Computed values

Compound  Symmetry  System  Theory  Remark  Result  expt.
RbO3Cl  R3m, No. 160  uniaxial strain ∥ [1-100]: +1.6%, transverse dimensions constant  GGA-PBE  -  static dielectric constant 5.9  -
Sc2Ta2Al3  P6/mmm, No. 191  -  r²SCAN  -  density of states within about 0.2 eV of the Fermi level 0.537 states/eV per atom  -
BaSi2 (barium disilicide)  P6/mmm, No. 191  0.5 GPa  GGA-PBEsol  -  density of states within about 0.2 eV of the Fermi level 0.572 states/eV per atom  -
SiGe3O8  C2, No. 5  uniaxially strained by -1% along [010]  GGA-PBE  -  mean electron effective mass 0.50 m_e  -
trigonal magnesium arsenide  -  -  GGA-PBE  -  density 3.425 g/cm³; mean distance to the nearest neighbour 2.687 Å; lattice constant a 4.296 Å; lattice constant c 6.759 Å; mean distance from the As site to its 7 nearest neighbours 2.778 Å  a = 4.264, c = 6.738 Å (La2O3 type); Mg3As2 (phase not stated): density = 3.148 g/cm³ (298 K, cubic)
TiSi (titanium monosilicide)  Cmmm, No. 65  uniaxially strained by -1.6% along [001]  GGA-PBE  doubtful  energy relative to the unstrained cell 1.931 meV/atom  -
EuZnF4  Cmcm, No. 63  -  PBE+U  -  largest spin moment on one atom 6.740 μB  -
CrVTe4  P2/m, No. 10  applied [010]–[001] shear of +1.8%  rev-vdW-DF2  -  net magnetic moment 0.60 μB/atom  -
ZrTe5 (zirconium pentatelluride)  Cmcm, No. 63  uniaxially strained by +3% along [100]  PET-OMat-S+D3(BJ) (machine-learned potential)  -  volume 32.6 Å³/atom  -
cubic SrTiO3  Pm-3m  -  r²SCAN  -  volume 12.0 Å³/atom  volume = 11.91 Å³/atom (diffraction)
LiAg3Br4  C2/m, No. 12  -  GFN1-xTB (tight binding)  -  volume 23.5 Å³/atom  -
MgPbO2  P4mm  -  HSE06@PBE  -  calculated smallest direct gap 2.962 eV  -
Al2PSb  R3m, No. 160  biaxial ε_∥ = -0.5%, (0001) plane  GGA-PBE  -  strain normal to the (0001) plane 0.250 %  -
SnSi4C5  I-4, No. 82  -  GGA-PBEsol  -  hole mass (harmonic mean over directions) 0.477 m_e; shear modulus (Hill average) 159.9 GPa; Young's modulus (Hill average) 379.6 GPa; elastic constant C11 382.3 GPa; elastic constant C12 93.12 GPa  -
Sr2TiSnO6  I4/m, No. 87  lattice fixed to that of Sr2HfSnO6  optB88-vdW  doubtful  hole mass (harmonic mean over directions) 1.921 m_e  -
InGaSb2  Pmmn, No. 59  8 GPa  RPBE  -  calculated band gap 0.00 eV  Ga0.5In0.5Sb (alloy, F-43m) at ambient pressure: band gap = 0.43 eV